DFT results

Within B3LYP, monoclinic ZrMgSiO5 (Cc) is found to have a calculated lowest direct band-gap energy E_dir of 6.417 eV.

monoclinic Hf2ZrS6 (hafnium zirconium sulfide) (Cm) (-1% [100] uniaxial strain) was studied in AM05, where its calculated lowest direct band-gap energy E_dir equals 1.112 eV.

GaBrI2 (P-1) was studied in HSE06+D3, where its calculated lowest direct band-gap energy E_dir equals 3.396 eV.

Within HSE06 hybrid DFT, tetragonal ZnCuAgGeTe4 (I-4) (-0.75% biaxial strain parallel to (001)) (remark: doubtful) is found to have a calculated lowest direct band-gap energy E_dir of 0.432 eV.

double perovskite TaInBa2O6 was studied in SCAN+rVV10, where its calculated lowest direct band-gap energy E_dir equals 4.806 eV.

Ca3In2O6 (I4/mmm) (at 6 GPa) was studied in GW (G₀W₀@r2SCAN), where its calculated lowest direct band-gap energy E_dir equals 3.657 eV.

trigonal Cd4SSeTe2 (P3m1) was studied in DFT (PBEsol) (remark: doubtful: the gap is so narrow that the bands may be crossed or inverted), where its calculated lowest direct band-gap energy E_dir equals 0.093 eV.

Within HSE06 hybrid DFT, monoclinic Sn3GeSe4 (Pm) is found to have a calculated lowest direct band-gap energy E_dir of 1.441 eV.

As measured, Ga3AlN4 (alloy, P63mc) has a band gap of 3.95 eV (film, 106 nm, 300 K, spectroscopic ellipsometry). Within DFT-LDA, cubic Ga3AlN4 (gallium aluminum nitride) (P-43m) (+1.6% [001] uniaxial strain) is found to have a calculated lowest direct band-gap energy E_dir of 2.283 eV.

Within GW (G₀W₀@r2SCAN), tetragonal KNaCdTe2 (potassium sodium cadmium telluride) (I-4m2) is found to have a calculated lowest direct band-gap energy E_dir of 2.138 eV.

In the lab, unstrained ZnS (zinc blende, F-43m) shows a band gap of 3.7 eV. zinc-blende ZnS (F-43m) ([110] axis strained by +3%, remaining dimensions unchanged) was studied in DFT-LDA, where its calculated lowest direct band-gap energy E_dir equals 1.949 eV.

Within r2SCAN meta-GGA, tetragonal AuBr (gold bromide) (I4_1/amd) (in the unit cell of AuCl) is found to have a calculated lowest direct band-gap energy E_dir of 1.633 eV.

Within HSE06 hybrid DFT, monoclinic Y2SnSe4 (yttrium tin selenide) (C2/m) is found to have a calculated lowest direct band-gap energy E_dir of 1.885 eV.

orthorhombic Ba2CaO3 (barium calcium oxide) (Immm) was studied in mBEEF, where its calculated lowest direct band-gap energy E_dir equals 2.780 eV.

tetragonal CaHg2Zn2Se5 (calcium mercury zinc selenide) (I-4m2) was studied in GW (G₀W₀@r2SCAN), where its calculated lowest direct band-gap energy E_dir equals 1.371 eV.

Experimentally, Zn2SiO4 (willemite, R-3) at ambient pressure has a band gap of 5.4 eV. Within TM, tetragonal Zn2SiO4 (I-42m) (at p = 6 GPa) is found to have a calculated lowest direct band-gap energy E_dir of 3.330 eV.

rhombohedral ScGaAl2N4 (scandium gallium aluminum nitride) (R3m) (+0.75% biaxial strain parallel to (0001)) was studied in HSE06 hybrid DFT, where its calculated lowest direct band-gap energy E_dir equals 3.852 eV.

Within DD-r2SCANH, CdPbC4N4S4 (C2) is found to have a calculated lowest direct band-gap energy E_dir of 5.141 eV.

Within DFT (PBEsol), InGaAl2N4 (P-42m) is found to have a calculated lowest direct band-gap energy E_dir of 1.902 eV.

Within AM05, tetragonal CsNaOsO4 (cesium sodium osmium oxide) (I-4) (-1.5% biaxial strain parallel to (100)) is found to have a calculated lowest direct band-gap energy E_dir of 1.190 eV.

Within HISS, orthorhombic TlHBr (Immm) is found to have a calculated lowest direct band-gap energy E_dir of 3.614 eV.

Within r2SCAN50, InGa2Al3Sb6 (P3m1) (+1% biaxial strain in the (11-20) plane) is found to have a calculated lowest direct band-gap energy E_dir of 2.694 eV.

CdSnSiO5 (C2/c) (at 4 GPa) was studied in optB88-vdW, where its calculated lowest direct band-gap energy E_dir equals 2.208 eV.

Within mBEEF, trigonal Cd2PbSrO2S2 (P3m1) (in the unit cell of SrPbZn2O2S2) is found to have a calculated lowest direct band-gap energy E_dir of 2.891 eV.